Calculated properties

FeCoPtNi in Pmmm, -2.4% biaxial strain in the (010) plane
functional: PET-OMat-S (machine-learned potential)
volume per atom: 12.1 Å³/atom

o-zirconium ruthenium phosphide, -0.5% uniaxial strain parallel to [001]
functional: PBEsol
volume per atom: 14.9 Å³/atom

Sc2GaAlO6 in P-6m2, -0.75% uniaxial strain along [1-100]
functional: SevenNet-l3i5 (machine-learned potential)
volume per atom: 10.9 Å³/atom

cubic zinc sulfide
functional: PET-OMat-S (machine-learned potential)
volume per atom: 20.2 Å³/atom
observed: volume = 19.09 Å³/atom (diffraction)

orthorhombic ordered Ta0.5Nb0.5C in Pmm2, No. 25
functional: PET-OMat-S (machine-learned potential)
volume per atom: 11.7 Å³/atom

Zn3S2Se in Imm2
functional: Stillinger-Weber (force field)
volume per atom: 21.0 Å³/atom

LaAlH6 in R-3m, +1% biaxial strain in the (0001) plane
functional: rSCAN
volume per atom: 9.7 Å³/atom

rhombohedral ordered Al0.6Ga0.4P in R3m, No. 160
functional: GFN1-xTB (tight binding)
volume per atom: 21.8 Å³/atom

trigonal N4 Nb1 Ta2 Ti1 in P3m1, No. 156, +0.5% (0001) biaxial strain
functional: PBEsol
volume per atom: 10.2 Å³/atom

tetragonal ordered Hf0.5Zr0.5O2 in P-4m2, No. 115, -1% uniaxial strain parallel to [001]
functional: PET-OMAD-S (machine-learned potential)
volume per atom: 10.9 Å³/atom

monoclinic Mn2 O4 Y1 in C2/c, No. 15
functional: PBE
remark: not the ground state
volume per atom: 13.2 Å³/atom

cubic CsMgF3 (cesium magnesium fluoride) in Pm-3m, No. 221
functional: r2SCAN
volume per atom: 14.8 Å³/atom

rhombohedral C2 Cr1 Ti1 in R-3m, No. 166
functional: r2SCAN
volume per atom: 9.1 Å³/atom

monoclinic Al1 B3 N4 in C2/m, No. 12
functional: rev-vdW-DF2
volume per atom: 10.0 Å³/atom

rhombohedral Co4 Ga1 Ge3 in R3, No. 146, -2% (11-20) biaxial strain
functional: PBEsol
volume per atom: 11.8 Å³/atom

orthorhombic Pt3 Sn2 Zn3 in Pmm2, No. 25, +1% uniaxial strain parallel to [100]
functional: r2SCAN
volume per atom: 16.7 Å³/atom

monoclinic Au1 Cu3 Sn4 in C2, No. 5
functional: PET-MAD-S 1.6 (machine-learned potential)
volume per atom: 19.8 Å³/atom

monoclinic Ga1 N3 Sc2 in C2/m, No. 12, -2% uniaxial strain parallel to [100]
functional: PET-MAD-S 1.6 (machine-learned potential)
volume per atom: 10.6 Å³/atom

orthorhombic Ge1 Ni1 Pt1 Si1 in Pmn21, No. 31
functional: PBE
volume per atom: 14.7 Å³/atom

LaLuO3 in C2/m
functional: PBE
volume per atom: 14.6 Å³/atom

cubic strontium titanate, Pm-3m starting model
functional: LDA
volume per atom: 11.5 Å³/atom
observed: volume = 11.91 Å³/atom (diffraction)

fcc platinum, -1.5% (001) biaxial strain
functional: GFN1-xTB (tight binding)
volume per atom: 17.3 Å³/atom
observed: unstrained Pt (Fm-3m): volume = 15.09 Å³/atom (diffraction)

Ba2TiTaO6 in P4/mmm
functional: PBEsol
volume per atom: 13.2 Å³/atom

ZnTe in P6422
functional: Stillinger-Weber (force field)
remark: doubtful: it relaxed to a cell whose proportions differ from the given one's by over 8%
volume per atom: 26.8 Å³/atom
observed: ZnTe (F-43m): volume = 28.22 Å³/atom (diffraction)

rhombohedral Ca1 La2 O6 Ti1 in R-3, No. 148
functional: PBE
volume per atom: 14.0 Å³/atom

trigonal MoSeS (molybdenum sulfide selenide) in P-3m1, No. 164, +0.8% (0001) biaxial strain
functional: PET-OMat-S+D3(BJ) (machine-learned potential)
volume per atom: 18.8 Å³/atom

trigonal Ge2 Sb1 Sc1 Te5 in P3m1, No. 156
functional: rev-vdW-DF2
volume per atom: 29.2 Å³/atom

TaMoRuCo in Pmmm
functional: PBE
volume per atom: 14.5 Å³/atom

tetragonal F4 Hf2 S1 Se1 in P4/mmm, No. 123
functional: CHGNet 0.3.0 (machine-learned potential)
volume per atom: 22.1 Å³/atom

CdSnO3 in C2/m
functional: LDA
remark: doubtful: it relaxed to a cell whose proportions differ from the given one's by over 8%
volume per atom: 13.3 Å³/atom

trigonal ordered WS0.75Se1.25 in P3m1, No. 156
functional: GFN1-xTB (tight binding)
volume per atom: 18.1 Å³/atom

SnSiC2 in R3m
functional: LAK
volume per atom: 13.4 Å³/atom